{"formula": "AgInZnSiTe4", "sg": "I-4", "xc": "hybrid DFT (HSE06)", "mean atomic volume [Å³/atom]": 33}
{"formula": "Ba3In2O6", "sg": "I4/mmm", "case": "-2.4% biaxial strain in the (001) plane, other dimensions held", "xc": "DFT (r2SCAN)", "remark": "doubtful", "589 nm reflectivity [%]": 14.21}
{"formula": "PbLaFeSnO6", "sg": "Pc", "xc": "hybrid DFT (HSE06)", "remark": "not the ground state", "net spin moment [Bohr magnetons per atom]": 0.5}
{"formula": "Li3AgI4", "sg": "Amm2", "xc": "DFT (PBEsol)", "remark": "without LO-TO splitting", "highest-frequency Γ mode without LO–TO splitting [cm^-1]": 328}
{"formula": "L10 PtMn", "case": "(100)-plane biaxial strain: +1%", "xc": "DFT (r2SCAN)", "largest single-site spin moment (m_max) [μB]": 4.134, "E(ε) − E(0) [meV per atom]": 3.118, "average in-plane stress (tensile positive) [GPa]": 3.339, "observed": "unstrained PtMn (P4/mmm): ordered moment = 4.3 μB (powder, for Mn, 295 K, neutron diffraction)"}
{"formula": "NpSn3", "sg": "P4/mmm", "xc": "DFT (LDA)", "density of electronic states g(E) within roughly 0.4 eV on either side of the Fermi level [states/eV per atom]": 1.753, "largest single-site spin moment (m_max) [μB]": 3.527, "observed": "NpSn3 (Pm-3m): ordered moment = 0.28 μB (for Np)"}
{"formula": "Ir8Li3ZnGe4", "sg": "I4/mmm", "xc": "MACE-MPA-0 (machine-learned potential)", "bulk modulus B_0 [GPa]": 185}
{"formula": "C7F5N", "sg": "Pc", "xc": "GW (G₀W₀@r2SCAN)", "calculated minimum vertical band gap [eV]": 6.892}
{"formula": "Sc3S4", "sg": "C2/m", "case": "-2.25% (010) biaxial strain, out-of-plane dimension fixed", "xc": "DFT (PBEsol)", "density of electronic states g(E) within roughly 0.2 eV on either side of the Fermi level [states/eV per atom]": 0.263, "E(ε) − E(0) [meV per atom]": 11.52, "average in-plane stress (tensile positive) [GPa]": -4.300}
{"formula": "Ti6N6TeS2", "sg": "P-31m", "xc": "DFT (PBEsol)", "E_form [eV atom⁻¹]": -1.4}
{"formula": "CoInAlSe4", "sg": "I-4", "xc": "hybrid DFT (HSE06)", "mean atomic volume [Å³/atom]": 26}
{"formula": "Ag2CdSiS3Te", "sg": "Cm", "case": "(001)-plane biaxial strain: +1.6%", "xc": "hybrid DFT (HSE06)", "calculated bandgap [eV]": 1.5}
{"formula": "ordered NaBa0.5Sr0.5BO3", "sg": "C2/m", "case": "C2/m configuration, 60% heteroatomic pairs", "xc": "DFT (PBEsol)", "E − E(Cm ordering) [meV per atom]": -2.420}
{"formula": "YAgAl", "sg": "P-6m2", "xc": "HSE12s", "calculated bandgap [eV]": 0.0}
{"formula": "Co2PtNi2Al5", "sg": "Amm2", "xc": "DFT (PBEsol)", "mean atomic volume [Å³/atom]": 12}
{"formula": "WCo4Al5", "sg": "P4/mmm", "xc": "r2SCAN+rVV10", "E_form [eV atom⁻¹]": -0.4}
{"formula": "VZnCd2Al3", "sg": "C2/m", "xc": "DFT (PBEsol)", "volumetric mass density [g cm⁻³]": 5.708, "average nearest-neighbor distance [angstrom]": 2.711, "lattice parameter a [angstrom]": 9.317, "unit-cell parameter b [angstrom]": 5.545, "unit-cell parameter c [angstrom]": 5.684, "β (conventional cell) [°]": 123.3}
{"formula": "Ta2ReS2Se4", "sg": "P3m1", "xc": "rev-vdW-DF2", "density of electronic states g(E) within roughly 0.2 eV on either side of the Fermi level [states/eV per atom]": 0.740}
{"formula": "MgBePb2P4", "sg": "I-4", "xc": "DFT (PBEsol)", "bulk modulus B_0 [GPa]": 61}
{"formula": "C8H8Cl4", "sg": "P21/c", "xc": "HSE06+D3", "calculated bandgap [eV]": 5.0}
{"formula": "RuPt2AgCu4", "sg": "R-3m", "case": "(11-20)-plane biaxial strain: +0.5%", "xc": "DFT (PBEsol)", "mean atomic volume [Å³/atom]": 13}
{"formula": "Mg2Ta2O7", "sg": "C2/m", "case": "-1.5% axial strain along [100] at fixed cross-section", "xc": "DFT (r2SCAN)", "electron effective mass m* [m_e]": 1.75}
{"formula": "Ru2NiGeSi2", "sg": "P4/mmm", "xc": "DFT (PBEsol)", "mean atomic volume [Å³/atom]": 12}
{"formula": "Tl2O", "sg": "R-3m", "case": "+1.5% axial strain along [11-20] at fixed cross-section", "xc": "DFT (LDA)", "E(ε) − E(0) [meV per atom]": 0.891, "axial stress under uniaxial loading (tensile positive) [GPa]": 0.868}
{"formula": "LaGaB2O6", "sg": "R-3", "xc": "hybrid DFT (HSE06)", "calculated bandgap [eV]": 6.8}
{"formula": "CrPdP", "sg": "P-62m", "case": "spins 120° order", "xc": "DFT (PBEsol)", "density of electronic states g(E) within roughly 0.2 eV on either side of the Fermi level [states/eV per atom]": 0.855, "largest single-site spin moment (m_max) [μB]": 2.525, "energy relative to the ferromagnetically initialized state [meV per Cr atom]": 148.7}
{"formula": "OsS2Br12", "sg": "C2/m", "case": "at 1.5 GPa", "xc": "DFT (LDA)", "calculated bandgap [eV]": 0.0}
{"formula": "PdNiGe2", "sg": "P21/m", "xc": "hybrid DFT (HSE06)", "density of electronic states g(E) within roughly 0.2 eV on either side of the Fermi level [states/eV per atom]": 0.263}
{"formula": "L21 Ni2CuSn", "case": "uniaxial strain ε = +1.5% along [001]", "xc": "DFT (r2SCAN)", "density of electronic states g(E) within roughly 0.2 eV on either side of the Fermi level [states/eV per atom]": 0.523, "mean Fermi speed [10⁵ m/s]": 6.427, "E(ε) − E(0) [meV per atom]": 0.121, "axial stress under uniaxial loading (tensile positive) [GPa]": 0.028}
{"formula": "epsilon-Ti2N", "sg": "P42/mnm", "case": "-1.5% uniaxial strain along [001]", "xc": "DFT (PBEsol)", "density of electronic states g(E) within roughly 0.2 eV on either side of the Fermi level [states/eV per atom]": 0.470, "E(ε) − E(0) [meV per atom]": 3.609, "axial stress under uniaxial loading (tensile positive) [GPa]": -6.494}
{"formula": "ordered Hf0.5Ti0.5Ni2Si2", "sg": "Cmmm", "xc": "PBEsol+SOC", "density of electronic states g(E) within roughly 0.2 eV on either side of the Fermi level [states/eV per atom]": 0.706}
{"formula": "ordered In0.2Ga0.6Al0.2Sb", "sg": "Cm", "xc": "DFT (r2SCAN)", "shortest bond length from In to its first coordination sphere [angstrom]": 2.766, "longest In bond length in the first coordination shell [angstrom]": 2.824}